Calculations on MgZnCd2Te4 (Pm) with DFT (PBEsol) yield an electron band mass of 0.09 m0. Calculations on cubic intermetallic Ca₄Ni (#221) with DFT-LDA yield an enthalpy of formation of -0.04 eV atom⁻¹. Calculations on trigonal intermetallic Ni₂In₃ (#164) (-0.8% uniaxial strain along [11-20]) with r2SCAN meta-GGA yield a lowest zone-centre optic mode frequency (negative when imaginary) of 112.2 1/cm. With r2SCAN meta-GGA, we obtain for tetragonal hafnium zirconium germanide (HfZrGe) (#129) a volume of 19.7 Å³/atom. Calculations on monoclinic AgHg₂GaSe₂S₂ (#8) with PET-MAD-S 1.6 (machine-learned potential) yield an enthalpy of formation of -0.36 eV atom⁻¹. Calculations on monoclinic Cd₃InGa₂P₃Se₃ (#8) with DFT (PBEsol) yield an enthalpy of formation of -0.40 eV atom⁻¹. With DFT (PBEsol), we obtain for orthorhombic lanthanum gold zinc germanide (LaAuZn₂Ge) (#44) a calculated band gap of 0.00 eV. With HSE06 hybrid DFT, we obtain for hexagonal strontium copper silicide (SrCuSi) (#194) a lowest zone-centre optic mode frequency (negative when imaginary) of 82.58 1/cm. Calculations on YCoAl2 (Cmcm) with MACE-MPA-0 (machine-learned potential) (remark: without LO-TO splitting) yield a maximum zone-center phonon frequency (no LO-TO splitting) of 317 1/cm. Calculations on monoclinic potassium sodium thallium oxide (KNaTl₂O₂) (#8) with DFT (PBEsol) yield a lowest zone-centre optic mode frequency (negative when imaginary) of 52.52 1/cm, a mean clamped-ion dielectric constant of 5.475 and a n_avg (long-wavelength limit, mean over directions) of 2.340. Calculations on hexagonal vanadium monoselenide (#194) (-2.4% biaxial strain in the (0001) plane) with HSE06 hybrid DFT (remark: not the ground state) yield a lowest zone-centre optic mode frequency (negative when imaginary) of 161.4 1/cm. With MACE-MPA-0 (machine-learned potential), we obtain for monoclinic barium lanthanum tantalum oxide (Ba₂LaTaO₆) (#12) a volume of 16.6 Å³/atom. Calculations on CoRuAu2 (I-4m2) (on the lattice of RuRhAu2) with HSE06 hybrid DFT yield a calculated band gap of 0.00 eV. Calculations on tetragonal silver tetraiodozincate (#111) with DFT (PBEsol) yield a hole conductivity effective mass (directional harmonic mean) of 0.491 m0, a modulus of rigidity (Hill average) of 6.99 GPa, a Young's modulus E in the Hill approximation of 18.60 GPa, an elastic tensor component C11 of 24.40 GPa and an elastic tensor component C12 of 12.37 GPa. With MS1, we obtain for cubic intermetallic ScPdPtZn (#216) a calculated band gap of 0.00 eV. With DFT (PBEsol), we obtain for Al5P2As3 (Cm) (remark: doubtful) an electron band mass of 0.31 m0. Calculations on Ba2AgAuO4 (C2/m) with rev-vdW-DF2 yield a calculated band gap of 0.58 eV. Calculations on MgIn2SnO6 (R3) (+1% uniaxial strain along [1-100], other dimensions held) with DFT (PBEsol) yield an energy relative to the unstrained structure of 1.021 meV/atom and a uniaxial stress (tension positive) of 2.705 GPa. With HSE06 hybrid DFT, we obtain for rhombohedral Ge₂O₃ (#148) a calculated band gap of 3.89 eV. Calculations on 3R-silver aluminum oxide (+1.6% biaxial strain in the (10-10) plane) with TM yield a volume of 11.3 Å³/atom. Measurements on unstrained AgAlO2 (P63/mmc) find a volume of 11.09 Å³/atom (diffraction). Calculations on cubic Ag₃SbO₄ (#218) (-2% uniaxial strain along [110]) with HSE12 (remark: doubtful) yield a calculated smallest direct gap of 1.301 eV. Calculations on tetragonal lithium indium aluminum telluride (Li₂InAlTe₄) (#82) with DFT (PBEsol) yield a volume of 30.9 Å³/atom. Calculations on monoclinic calcium zirconium tin nitride (Ca₂ZrSnN₄) (#10) (at 6 GPa) with r2SCAN meta-GGA (remark: without LO-TO splitting) yield a maximum zone-center phonon frequency (no LO-TO splitting) of 646 1/cm. Calculations on tetragonal intermetallic PtCu₂Al (#123) with DFT (PBEsol) yield a Debye temperature from elastic wave velocities of 344.8 K. With M11, we obtain for cubic Cs₂FeCdC₆N₆ (#225) a calculated smallest direct gap of 10.22 eV. Calculations on tetragonal intermetallic MgZr (#129) with SCAN+rVV10 (remark: doubtful: it includes the strain energy of another functional's geometry) yield an enthalpy of formation of -0.02 eV atom⁻¹. Calculations on trigonal SnHf₃CGe₃ (#156) with HSE06 hybrid DFT yield an enthalpy of formation of 0.51 eV atom⁻¹. Calculations on K3NaSiCN4 (Cm) with DFT (PBEsol) yield an enthalpy of formation of -0.28 eV atom⁻¹. Calculations on tetragonal intermetallic Ti₂Ag (#139) (-1.5% uniaxial strain along [001], other dimensions held) with HSE06 hybrid DFT (remark: without LO-TO splitting) yield a maximum zone-center phonon frequency (no LO-TO splitting) of 318 1/cm. With DFT (PBEsol), we obtain for rhombohedral MgCd₃S₂Se₂ (#160) a volume of 20.5 Å³/atom. Calculations on tetragonal intermetallic AuInPd₂ (#123) with DFT (PBEsol) yield a volume of 16.4 Å³/atom. With HSE06 hybrid DFT, we obtain for trigonal Zr₄Si₂CN (#164) (-0.75% biaxial strain in the (0001) plane) a volume of 15.5 Å³/atom.